- Nb4GeSiN2 (P-6m2): LDA DOS within ~0.2 eV of E_F 0.473 states/eV per atom
- Ta4NbN5 (P-6m2): HSE06 DOS within ~0.2 eV of E_F 0.023 states/eV per atom
- NiAs-type AlAs, +2.4% (0001) biaxial strain, out-of-plane dimension fixed: PBEsol DOS within ~0.2 eV of E_F 0.200 states/eV per atom, mean Fermi velocity ⟨v_F⟩ 6.960 10⁵ m/s, E_strained − E_unstrained 11.57 meV/atom, average in-plane stress (σ_xx + σ_yy)/2 (tensile > 0) 4.263 GPa
- B19 TiAu, (001) biaxial strain, ε = +0.5%: LDA DOS within ~0.2 eV of E_F 1.226 states/eV per atom, mean Fermi velocity ⟨v_F⟩ 2.626 10⁵ m/s, spin polarisation near the Fermi level 3.16 %, largest local magnetic moment (spin contribution) 0.369 Bohr magnetons; vs lab value: unstrained TiAu (orthorhombic Pmma): ordered moment 0.15 μB (for Ti, neutron diffraction)